Computed values

CoPd2Ni (Pmmm, no. 47), (110) facet, slab thickness = 6.4 Å; PBEsol (remark: doubtful: the cells may differ in a second way, such as a distortion that only some of them made, so their differences needn't come from the stated change); surface energy 1.9 J/m²
Cs5RbAu2Ge8 (Pm); r²SCAN (remark: doubtful: it includes the strain energy of another functional's geometry); formation energy -0.3 eV per atom
ordered Ge0.25Sn0.5Si0.25O2 (P3, no. 143); PBE; mean electron effective mass 0.51 electron masses
Fe3Ni2 (Immm), (001) surface, 20.0 Å film; PBE; surface energy 2.2 J/m²
Co2Pd, (001) film, about 12 Å thick ({110} on the underlying cubic axes), with Fe for the outermost Co; PBEsol; mean distance to the nearest neighbour 2.480 Å; height between the outermost atoms 10.46 Å; distance from a replaced site to the nearest atom of the rest of the film 2.495 Å
TaTiRu2 (P4/mmm, no. 123), (110) facet, slab thickness = 6.5 Å; PET-OMat-S (machine-learned potential); surface energy 2.3 J/m²
beta-AlNi, (110) facet, slab thickness = 16.4 Å; LDA; work function 4.8 eV [experiment: work function = 4.81 eV (CsCl structure (B2), (110) face, photoemission low-energy cutoff)]
LiAgCl2 (P4/mmm, no. 123); PBEsol; mean electron effective mass 0.29 electron masses
ZrN, thin film exposing the (10-10) face, ~8 Å thick, outermost N replaced by As; PBEsol; work function 4.9 eV
BeZnS2 (P3m1, no. 156), -3% biaxial strain in the (0001) plane; HSE06; calculated widest gap near the Fermi level 4.110 eV; calculated gap between filled and empty levels 4.110 eV
wurtzite AlAs (P6_3mc, no. 186), aluminum-site silicon, substitution level 1/24; PBEsol; lattice constant a 4.007 Å; lattice constant c 6.553 Å; mean distance from the doped site to its 4 nearest neighbours 2.413 Å; change in volume per atom -0.215 %
ordered Hf0.5Ti0.5O2 (Pc, no. 7), (010) facet, slab thickness = 14.2 Å; PBE (remark: doubtful: it includes the strain energy of another functional's geometry); surface energy 0.9 J/m²